Simulation summary

MACE-MPA-0 (machine-learned potential) gives Pb₂Cu₂CoO₂S₂ [I4/mmm, No. 139] (remark: doubtful: it relaxed to a cell whose proportions differ from the given one's by over 8%) an atomic volume of 15.9 Å³ per atom.

optPBE-vdW gives AcRuCoO₆ (actinium ruthenium cobalt oxide) [P3̄1c, No. 163] a net spin moment of 0.22 Bohr magnetons per atom.

DFT (LDA) predicts that CoTeCl [C2/m, No. 12] has a theoretical min. direct gap of 0.355 eV.

DFT-r2SCAN predicts that Ba5As3 [P63/mcm] (+4.5% biaxial strain in the (0001) plane) has a density of electronic states g(E) within roughly 0.4 eV on either side of the Fermi level of 0.462 states/eV per atom and an average in-plane normal stress (+ tensile, − compressive) of 2.848 GPa.

r2SCAN+SOC predicts that Sn₂S (tin sulfide) [P6₃/mmc, No. 194] has an atomic volume of 24.4 Å³ per atom.

EAM (force field) gives Co3Ni8 [C2/m] a softest optical mode frequency at q = 0 (negative if unstable) of 99.43 cm-1.

DFT-r2SCAN gives B₃Sb₂As [P3m1, No. 156] a ρ_calc of 5.814 g/cm³, an average nearest-neighbor distance of 2.168 angstrom, a unit-cell parameter a of 3.615 angstrom, a cell length c of 8.854 angstrom and an average nearest-neighbor distance at the 4-coordinate Sb site of 2.243 angstrom.

DFT-r2SCAN gives Mg₃Y₃CuSi₂ (magnesium yttrium copper silicide) [P6̄2m, No. 189] a bulk modulus B of 74 GPa.

r2SCAN+D3(BJ) gives Ta₂ReS₄Se₂ [P3m1, No. 156] an atomic volume of 20.2 Å³ per atom.

rev-vdW-DF2 predicts that BiNS2F6 [Cmmm] (remark: doubtful) has a directionally averaged hole effective mass (harmonic mean) of 3.833 m0.

M06-SX predicts that BaMnS₂O₈ [R3̄, No. 148] has a net spin moment of 0.42 Bohr magnetons per atom.

DFT-HSE06 predicts that Ba₂WO₅ (barium tungsten oxide) [Pnma, No. 62] has a longest center-to-vertex distance in the Ba coordination polyhedron of 2.998 angstrom.

DFT-r2SCAN gives the Fe-Hg compound Fe₅Hg [Cmmm, No. 65] a density of electronic states g(E) within roughly 0.2 eV on either side of the Fermi level of 0.603 states/eV per atom, a spin polarization around the Fermi energy of -50.12 % and a highest spin magnetic moment among all atomic sites of 2.875 Bohr magnetons.

DFT (LDA) gives the Fe-Pd compound FePd₃ [Pmmn, No. 59] (spins 90° spiral) a highest spin magnetic moment among all atomic sites of 3.205 Bohr magnetons and an energy difference E − E(ferromagnetic start) of 89.74 meV per Fe atom. When FePd3 (Pm-3m) is measured, the ordered moment is 2.86 μB (for Fe, ordered alloy, neutron diffraction).

DFT-HSE06 gives CdGa₄Sb₄S [R3m, No. 160] (+0.8% uniaxial strain along [11-20]) a theoretical band gap E_g of 0.72 eV.

GFN1-xTB (tight binding) gives ordered Ga₀.₅Al₀.₅As [P4̄m2, No. 115] an atomic volume of 22.8 Å³ per atom.

PET-OMat-S (machine-learned potential) predicts that In₅Al₂Sb₇ (indium aluminum antimonide) [I4̄m2, No. 119] has a bulk modulus B of 41 GPa.

BEEF-vdW predicts that the Ta-Rh compound TaRh₂ [Immm, No. 71] (on the lattice of TaPt2) has a density of electronic states g(E) within roughly 0.2 eV on either side of the Fermi level of 1.194 states/eV per atom and a mean Fermi speed of 2.935 10⁵ m/s.

r2SCAN+rVV10 gives NbPt₂Se₄Te₂ [Cm, No. 8] (-1% uniaxial strain along [010]) an atomic volume of 23.8 Å³ per atom.

HSE12 gives the Ti-Ni-Al compound TiNi₄Al₅ [P4/mmm, No. 123] (+2% biaxial strain in the (001) plane) a density of electronic states g(E) within roughly 0.2 eV on either side of the Fermi level of 0.248 states/eV per atom.

DFT-HSE06 predicts that ordered HgS₀.₂₅Te₀.₇₅ [P4̄3m, No. 215] (+0.75% biaxial strain in the (001) plane) has a theoretical band gap E_g of 0.00 eV.

DFT-PBEsol gives sodium hexafluorochromate(III) [P3̄1c, No. 163] an atomic volume of 13.6 Å³ per atom. Experiment gives Na3CrF6 (P21/c) a volume of 12.39 Å³/atom (diffraction).

EAM (force field) gives the Co-Pt-Ni compound CoPtNi₄ [C2/m, No. 12] a softest optical mode frequency at q = 0 (negative if unstable) of 119.5 cm-1.

vdW-DF-C09 gives Ca₂Cu₃PdGe₂P₂ [C2, No. 5] (+2.4% biaxial strain in the (001) plane) a density of electronic states g(E) within roughly 0.2 eV on either side of the Fermi level of 0.258 states/eV per atom.